Calculations on Cr₄OTe₃Cl₄ (Pmm2) with DFT (PBE) yield a net magnetic moment μ of 1.1 μB/atom.

With DFT (PBE), we obtain for VNbO4 (Cmmm) a ΔHf of -2.5 eV/atom.

With MACE-MPA-0+D3(BJ) (machine-learned potential), we obtain for Li₂Mg₂CO (R3m) (at 6 GPa) a V/N of 10 A^3/atom.

With B3PW91, we obtain for CsBaI₃ (Pm-3m) a computed energy gap of 4.7 eV.

In experiments on BaS (Fm-3m) at ambient pressure, the volume is 32.58 Å³/atom (diffraction). Calculations on rocksalt BaS (Fm-3m) (at 1 GPa) with PET-OMat-S (machine-learned potential) yield a V/N of 33 A^3/atom.

Calculations on TiCoNiSi₆ (P3m1) (under uniaxial strain of +1% in the [1-100] direction) with DFT (PBE) (remark: doubtful: the average over energy may be far from the value at the Fermi level itself, and can even change the other way) yield a N(E) within ~0.2 eV of EF of 0.255 states/eV per atom.

Calculations on MoRh₃ (Pm-3m) with MACE-MPA-0 (machine-learned potential) yield a longitudinal wave velocity of the polycrystalline aggregate of 6.656 km/s, an aggregate shear-wave velocity VS of 3.784 km/s and an elastic Debye temperature θD of 514.8 K.

With PET-MAD-S 1.6 (machine-learned potential), we obtain for GaTe (F-43m) (remark: doubtful: it includes the strain energy of another functional's geometry) an energy relative to the P-6m2 phase of 376.5 meV per atom.